First-principles data

## Y3Ge3Si2 [#189]
r²SCAN results
modulus of rigidity: 50 GPa
modulus of elasticity: 125 GPa

## LaPdP [P63/mmc]
r²SCAN results
magnetization M: 0.00 Bohr magnetons per atom

## HfMoN [#129]
r2SCAN, intrinsic part, bands filled at 300 K results
SHC for spin along the spin-current direction (r2SCAN): 59 ħ/e S/cm
spin Hall conductivity (r2SCAN): -64 ħ/e S/cm

## AlSbO3 [#148]
r2SCAN+rVV10 results
crystal density: 4.70 g/cc
energy relative to the most stable decomposition products: 1 meV per atom
cohesive energy: 5.43 eV atom⁻¹

## carbon (C) [#227]
an optimally tuned hybrid (PBE-based) results
calculated direct–fundamental bandgap difference (optimally tuned hybrid functional): 1.71 eV
optimally tuned short-range exact-exchange fraction: 29.2 %
spread of the WF selected for tuning: 0.78 Å²

## K2MnV4O12 [#14]
r2SCAN+U results
volume per atom: 16.1 Å3/atom
expt.: volume 16.21 Å³/atom (diffraction)

## CoTiO3 [R-3]
r2SCAN+rVV10 results
ΔH_f: -2.53 eV atom⁻¹
expt.: formation enthalpy -1207 kJ/mol (298 K)

## TiTaMo [C2/m]
r²SCAN results
⟨ε_2^inter⟩ (λ = 800–2500 nm): 57.7
⟨σ_abs⟩/V over the 700–1350 nm band for a small sphere in H₂O: 4.2 μm² per μm³
⟨σ_abs⟩/V over the 400–700 nm band for a small sphere in H₂O: 11.4 μm² per μm³

## K2GeAs2 [#72]
r2SCAN+rVV10 results
volume per atom: 30.2 Å3/atom
expt.: volume 30.58 Å³/atom (diffraction)

## rhombohedral silver antimony telluride
r²SCAN results
modulus of rigidity: 19 GPa
modulus of elasticity: 52 GPa

## PrGeO [#166]
r²SCAN results
volume per atom: 19.8 Å3/atom

## ScMn2Al5 [I4/mmm]
r²SCAN results
photon-energy span of the hyperbolic band: 0.00 eV
CIELAB chroma: 4
lightness L*: 78
a*: 4
CIELAB yellow-blue coordinate b*: 0.0
lowest principal plasma energy: 1.48 eV

## Bi2InTaO7 [#74], gap: HSE06, wavelength: 1550, height: 310
r2SCAN with the gap of HSE06, with independent particles results
max. principal RI (λ = 1550 nm): 2.40

## HfTiGe4 [Amm2]
r²SCAN results
ΔH_f: -0.44 eV atom⁻¹

## MgHg2Te3 [#9]
r2SCAN+rVV10 results
highest principal lattice thermal conductivity (LTC) at 300 K from an r2SCAN phonon BTE calculation: 0.50 W m⁻¹ K⁻¹

## CuIn2PSe2 [#119], temperature: 300
HSE06 results
lattice contribution to the thermal conductivity at 300 K, maximum over all directions (Boltzmann transport, HSE06): 8.73 W m⁻¹ K⁻¹
average isotopically pure lattice thermal conductivity at 300 K (BTE, HSE06): 7.90 W m⁻¹ K⁻¹
four-phonon scattering rate normalized to the total rate for heat-carrying phonons at 300 K (BTE at the HSE06 level): 18.9 %
mean free path above which phonons carry half of the heat at 300 K (Boltzmann transport, HSE06): 277.8 nm
κ_L along a at 300 K (HSE06, BTE): 8.73 W m⁻¹ K⁻¹
HSE06-BTE κ_l ∥ b at 300 K: 8.73 W m⁻¹ K⁻¹

## K3Ta(O2)4 [I-42m]
Miller's rule for second-harmonic generation (r2SCAN's χ⁽²⁾, scaled to HSE06's gap) results
effective NLO coefficient at 1064 nm for optimised phase-matching angles: 0.19 pm/V

## AgMg2GaS4 [I-42m]
derived from AMSET without the carriers' screening of phonons (r2SCAN's bands fitted to HSE06's, with spin-orbit coupling), and from the phonons' Boltzmann equation (r2SCAN+rVV10) results
ZT_max (p-type, T = 600 K, κ_ph scaled from 300 K): 0.198

## Sr7Au5 [#12]
r²SCAN results
modulus of rigidity: 12 GPa
modulus of elasticity: 33 GPa

## ordered ZnTe0.5S0.5 [#122]
PBEsol, with the gap widened to HSE06's results
electronic part of the relative permittivity after widening the bandgap to that of HSE06: 6.5
ε_static (E_g widened to the HSE06 value): 9.5

## YPdPt4Al2 [I4/mmm], pair: Pd Pt
a learned potential results
ML-potential energy change for the most favourable interchange of two atoms (ML-relaxed cells, not DFT-relaxed): 0.17 eV
lowest alternative site-ordering energy with the crystal as zero, by MLIP on cells optimised with the MLIP and not DFT (smallest cells, or any cell when clearly below zero): 19 meV per atom

## silver sulphide (Ag2S) [#19], (111) slab
r²SCAN results
remark: perhaps lowered by a distortion
surface energy γ: 0.41 J m⁻²

## Ta8Al [R-3]
r2SCAN+D4, from the optical spectrum results
Drude plasma frequency: 3.90 eV

## Rh3CdB [#221], (210) slab
r²SCAN results
surface energy γ: 1.98 J m⁻²